Measurements on MnMoO4 (C2/m) find a = 10.469, b = 9.516, c = 7.143 Å (single crystal, single-crystal X-ray diffraction, on the paper's own axes). α-MnMoO4 (C2/m) was studied in vdW-DF3-opt2, where its a-axis lattice constant equals 10.425 Å, its lattice constant b equals 9.422 Å, its c-axis length equals 7.122 Å and its beta equals 107.06 °.

dicalcium nitride (Ca2N) (#166) was studied in DFT-PBE, where its stiffness matrix element C33 equals 53.5 GPa, its stiffness matrix element C44 equals 3.3 GPa and its stiffness matrix element C66 equals 36.3 GPa.

As measured, SbF3 (Ama2) has a = 7.26, b = 7.46, c = 4.95 Å (diffraction, on the paper's own axes). Within hybrid DFT (HSE06), antimony trifluoride (SbF3) (#40) is found to have an a-axis lattice constant of 7.170 Å, a lattice constant b of 7.728 Å and a c-axis length of 5.168 Å.

As measured, Ba4Ru3O10 (Cmce) has an ordered moment of 1 μB (for Ru, neutron powder diffraction). Ba4Ru3O10 (#64) was studied in r2SCAN+D3, where its μ_spin(Ru) equals 1.07 Bohr magnetons.

When Ti2SnC (P63/mmc) is measured, the shear modulus is 83.9 GPa, the Young's modulus is 207.4 GPa and the Poisson's ratio is 0.24. Ti2SnC MAX phase (P63/mmc) was studied in OFR2, where its rigidity modulus μ of the isotropic aggregate equals 99.3 GPa, its E_iso equals 243 GPa, its isotropic transverse contraction ratio equals 0.226, its stiffness matrix element C11 equals 278 GPa, its stiffness matrix element C12 equals 87.3 GPa and its stiffness matrix element C13 equals 79.7 GPa.

In the lab, BaGe2 (I41/amd) shows a = 4.769, c = 14.737 Å (diffraction). Within LAK, ThSi2-type BaGe2 (I41/amd) is found to have an a-axis lattice constant of 4.856 Å and a c-axis length of 15.035 Å.

Measurements on BaNd2CuO5 (P4/mbm) find a volume of 14.52 Å³/atom (diffraction). brown phase BaNd2CuO5 was studied in DFT (LDA), where its average volume per atom equals 13.9 Å^3/atom.

Measurements on Mn2B (I4/mcm) find a formation enthalpy of -91.6 kJ/mol (tetragonal, 298 K). Within rVV10, CuAl2-type dimanganese boride is found to have an E_form of -0.40 eV atom⁻¹.